PBEsol gives Ag3Ga [Pm-3m] (+1.6% biaxial strain in the (111) plane, other dimensions held) a lowest zone-centre optic mode frequency (negative when imaginary) of 81.14 cm-1.

PBEsol+D3 predicts that Ca1 F6 Ge1 [#166] has an enthalpy of formation of -3.1 eV atom⁻¹.

AM05 gives Al2 Ga1 N4 Y1 [#111] a calculated minimum direct band gap of 2.508 eV.

HSE06 gives Al1 Ti1 Zn1 [#187] a calculated band gap of 0.0 eV.

HSE06 predicts that rubidium cadmium trichloride [#194] (ε_biax = +1.5% in the (101̄0) plane) has a lowest zone-centre optic mode frequency (negative when imaginary) of -28.99 cm-1.

AM05 predicts that TaNbMo3 [I4mm] has a near-Fermi-level density of states (DOS, window half-width ≈ 0.2 eV) of 0.536 states/eV per atom.

r2SCAN+D3(BJ) gives m-gallium monotelluride an average volume per atom of 30 Å^3/atom. In the lab, it shows a volume of 29.94 Å³/atom (diffraction).

PBEsol gives N2 O1 Si1 Zr1 [#9] a mean long-wavelength refractive index of 2.098.